First-principles data

Experiment gives BiAsO4 (I41/a) a volume of 12.58 Å³/atom (diffraction). PBEsol predicts that beta-bismuth orthoarsenate has a volume of 12.7 A^3/atom. PET-OMAD-S (machine-learned potential) predicts that the (112̄0) facet of trigonal PdRb₂C₂ (P3̄m1) (8.0 Å thin film) has a surface energy σ of 0.30 J/m^2. PBE gives monoclinic Al₃In₃AuCuCo₂ (Pm) a density of 7.662 g/cm³, a mean distance to the closest neighbouring atom of 2.533 Å, a lattice parameter a of 5.266 Å, a b lattice parameter of 4.269 Å, a cell parameter along the c axis of 7.748 Å and a lattice parameter β (conventional cell) of 90.15 degrees. PET-MAD-S 1.6 (machine-learned potential) predicts that tetragonal ZnZr₂ (I4/mmm) has a ΔEf of -0.22 eV atom⁻¹. PBEsol predicts that orthorhombic AlIn₂P₂Sb (Imm2) has a volume of 26.4 A^3/atom. AM05 predicts that monoclinic NiFe₃Sb₃As₅ (Pm) (remark: doubtful: it includes the strain energy of another functional's geometry) has a ΔEf of -0.21 eV atom⁻¹. HSE06 predicts that the (11-20) surface of Pb2SSe (R-3m) (4.3 Å film) has a conduction band minimum below the vacuum level of 2.97 eV. r2SCAN+rVV10 predicts that a neutral gold-on-phosphorus antisite (AuP) (next to 1 Au and 3 Tl) in rhombohedral AuTlP₂ (R3m) (28 atoms per supercell, pure elements as reference) (remark: doubtful: it includes the strain energy of another functional's geometry) has a formation energy of -0.16 eV. PBE predicts that the (110) facet of tetragonal CoMnTaSc (P4mm) (10.8 Å thin film) (remark: doubtful) has a workfunction of 4.14 eV. HSE06 gives In2Ga2PAs3 (R3m) a calculated largest spacing between adjacent energy levels near the Fermi level of 0.774 eV and a calculated occupied-unoccupied gap of 0.774 eV. In experiments on bulk In2Ge2O7 (C2/m), the band gap is 4.43 eV. PBE0@PBE predicts that the (110) facet of thortveitite-type indium digermanate (C2/m) (10.5 Å thin film) has a calculated smallest direct gap of 4.328 eV. PBE predicts that B substituting for Si in SiC (I-4m2) (under -1.2% of biaxial strain in the (001) plane, 1 in 16) has a substitutional energy of 2.21 eV. r²SCAN gives trigonal CdZn₂Mg₃O₆ (P31m) a lattice parameter a of 5.746 Å and a cell parameter along the c axis of 5.236 Å. PBEsol predicts that the (001) facet of orthorhombic WGeSi (Cmcm) (11.6 Å thin film) has a workfunction of 4.47 eV. Experimentally, ZrO2 (phase not stated) has an electron affinity of 2.4 eV. HSE06@PBE gives the (001) facet of monoclinic zirconium oxide (P2₁/c) (5.2 Å thin film) a conduction band minimum below the vacuum level of 2.43 eV. Experiment gives ScNbO4 (P2/c) an optical gap of 4.8 eV (from a fit with excitons, not a Tauc plot, at room temperature, by diffuse reflectance, on a powder). HSE06 gives tetragonal scandium orthoniobate (I4̄m2) a calculated band gap of 3.47 eV.